## TaMo₂ReS₈ [Pmm2], (010) biaxial strain, ε = -1%
vdW-DF-C09 results
computed band gap: 0.00 eV

## CdSnO₃ [R32], +2.25% strain along the [1-100] axis, no transverse cell relaxation
DFT (PBEsol) results
energy relative to the unstrained cell: 4.413 meV/atom
uniaxial stress, positive in tension: 5.117 GPa

## Zr₄S₅Se₃, isolated sheet, in-plane ε_xx = ε_yy = +0.8%
DFT (PBEsol) results
mean distance to the nearest neighbour: 2.581 Å
height between the outermost atoms: 3.262 Å
shortest distance from S to its first shell of neighbours: 2.543 Å
longest distance from S to its first shell of neighbours: 2.561 Å

## Mg₂PI [R3m]
RPBE results
computed band gap: 1.31 eV

## Cu, at p = 4 GPa
MEAM (force field) results
volume: 11.5 Å³/atom
measured: Cu (Fm-3m) at ambient pressure: volume 11.79 Å³/atom (293 K, diffraction)

## Nb₉Ni₄Ge [I4/mcm]
DFT (PBE) results
lattice constant a: 13.23 Å
lattice constant c: 5.073 Å

## CdZnSe₂ [P3m1], +1.5% strain along the [0001] axis, no transverse cell relaxation
PBE+D3(BJ) results
hole mass (harmonic mean over directions): 0.195 m_e
energy relative to the unstrained cell: 1.807 meV/atom
uniaxial stress, positive in tension: 1.391 GPa

## Li₂MgPb [Fm-3m], lattice fixed to that of Li₂CdPb
DFT (PBE) results
mean distance to the nearest neighbour: 2.969 Å
mean distance from the Mg site to its 8 nearest neighbours: 2.969 Å

## HfRhGe [P-62m], uniaxially strained by +2% along [0001]
DFT-LDA results
computed band gap: 0.00 eV

## Ni2SiO4 [Fd-3m], spins alternating (001) planes
PBE+U results
net magnetic moment: 0.00 μB/atom

## W3MoO12 [P4/mmm], +1% biaxial strain in the (001) plane
DFT (PBEsol) results
strain normal to the (001) plane: -0.143 %

## CdCrNiO₄ [Cmcm]
PBE+U results
formation energy: -1.49 eV/atom

## Hf₂Zr₂TiN₅ [R-3m], (0001) biaxial strain, ε = +0.5%
DFT (PBEsol) results
volume: 11.2 Å³/atom

## AuCrO2 [C2/m]
DFT (PBEsol) results
formation energy: -1.32 eV/atom

## Ta₄Ru₂C₃N₃ [P-62m], lattice fixed to that of Ta₄Nb₂C₃N₃
DFT (PBEsol) results
mean distance to the nearest neighbour: 2.208 Å
mean distance from the Ru site to its 6 nearest neighbours: 2.292 Å

## VTaO4 [P-4m2]
DFT (PBE) results
volume: 10.2 Å³/atom